Simulation summary

| formula | symmetry | system | functional | result | experimental value |
|---|---|---|---|---|---|
| GaN | - | on the lattice of AlN | B3LYP | theoretical smallest direct gap 4.301 eV | unstrained GaN (wurtzite, P63mc): band gap 3.4 eV (optical) |
| cubic PbTiO3 | - | started as Pm-3m | SCAN | volume 12 Å³ per atom | PbTiO3 (P4mm): volume 12.67 Å³/atom (158 K, diffraction) |
| Ti3VO8 | P-4m2, tetragonal | - | DFT-PBEsol | largest spin moment on one atom 0.770 μB | - |
| W2MoSi6 | C222, orthorhombic | +2.4% biaxial strain in the (001) plane, other dimensions held | DFT-PBE | energy relative to the unstrained cell 21.97 meV/atom; mean in-plane stress, positive in tension 10.24 GPa | - |
| Nb2CoInS2 | Pm, monoclinic | +3% biaxial strain in the (001) plane, other dimensions held | DFT (LDA) | theoretical band gap 0.0 eV | - |
| wurtzite ZnS | P6_3mc, hexagonal | -3.6% biaxial strain in the (11-20) plane | revPBE | energy relative to the unstrained cell 21.70 meV/atom | - |
| WZ InP | - | - | DFT-PBEsol | lowest optical phonon at the zone centre (negative if imaginary) 51.97 cm⁻¹ | - |
| CsGdGeSe4 | P212121 | - | PBE+U | largest spin moment on one atom 6.880 μB | - |